Simulation summary

| Compound | Symmetry | Functional | Computed VBM–CBM gap [eV] | expt. |
|---|---|---|---|---|
| RbTaN2 (rubidium tantalum nitride) | Pna2_1, No. 33 | DD-r2SCANH with spin-orbit coupling | 3.82 | RbTaN2 (Pbca): band gap = 2.5 eV (powder, diffuse reflectance) |